We ran N12 on a neutral Hf vacancy in HfNb2AlC2 (P63/mmc) (48-atom cell) and found that its near-Fermi-level density of states (DOS, window half-width ≈ 0.4 eV) is 0.317 states/eV per atom.
We ran r2SCAN+rVV10 on CuZn$_3$Ga(010) (Cmcm) (11.5 Å thick) and found that its electron work function is 4.25 eV.
We ran B1WC on SiBiTe$_3$ (P$\bar{3}$1m) and found that its theoretical band gap is 1.37 eV. Measurements on SiBiTe3 (R-3) find a band gap of 0.25 eV (infrared absorption edge).
When CdSiN$_2$(010) (Pna2$_1$) (10.0 Å thick) is calculated with DFT (PBEsol), the conduction band minimum below the vacuum level is 4.23 eV.
When vanadium incorporated on the Sb sublattice in SnSb$_2$Te$_4$ (R$\bar{3}$m) (substitution level 1/8) is calculated with rVV10, the substitution energy is 0.14 eV.
We ran r2SCAN meta-GGA on Br substituting for Se (site 1 of 3) in Nb2W2S5Se3 (P1) (1 in 6) and found that its near-Fermi-level density of states (DOS, window half-width ≈ 0.4 eV) is 0.379 states/eV per atom.
We ran r2SCAN meta-GGA on CdHg$_2$Se$_2$Te(100) (Cmc2$_1$) (19.8 Å thick) and found that its conduction band minimum below the vacuum level is 4.79 eV.
When Mg$_3$La$_4$Ge (P4/mmm) is calculated with DFT (PBEsol), the single-crystal elastic constant C33 is 49.49 GPa, the single-crystal elastic constant C44 is 29.73 GPa, the Poisson's ratio ν$_H$ in the Hill approximation is 0.265, the v$_L$ (polycrystal) is 3.765 km/s, the v$_t$ (polycrystal) is 2.128 km/s and the elastic-constant Debye temperature T$_D$ is 230.2 K.
We ran r2SCAN-L on a (100) thin film of Sc$_5$GeS$_5$ (≈11-Å-thick layer, indices in the ordered crystal's lattice basis) and found that its electron work function is 3.57 eV.
When FeNiZn$_2$ (P4/mmm) is calculated with r2SCAN+rVV10, the E$_{form}$ is -0.11 eV atom⁻¹.
We ran HSE06 hybrid DFT on Cr$_3$W$_3$Pt$_2$ (R32) (remark: doubtful: it includes the strain energy of another functional's geometry) and found that its alloy formation enthalpy from the Pm$\bar{3}$n parent compounds Cr$_3$Pt and W$_3$Pt is -304.1 meV/atom.
When the (10-10) Cs2ThI6 surface (P-3m1) (7.2 Å thick film) is calculated with r2SCAN+rVV10, the specific surface energy is 0.15 J/m2.
When AgInSn(11$\bar{2}$0) (R3m) (6.7 Å thick) is calculated with HSE12s (remark: doubtful), the near-Fermi-level density of states (DOS, window half-width ≈ 0.2 eV) is 0.216 states/eV per atom.
When Ag substituting for Zn in defect chalcopyrite ZnGa2Se4 (I-4) (1 in 5) is calculated with HSE06 hybrid DFT (remark: doubtful: it includes the strain energy of another functional's geometry), the substitution energy is 2.42 eV.
When Sc$_2$GeO$_5$ (I4$_1$/amd) is calculated with MACE-MPA-0 (machine-learned potential), the bulk modulus is 147 GPa.
When a (110)-oriented surface of YTaO$_4$ (yttrium orthotantalate) (I4$_1$md) (7.3 Å thick) is calculated with r2SCAN meta-GGA, the ionization energy is 7.35 eV.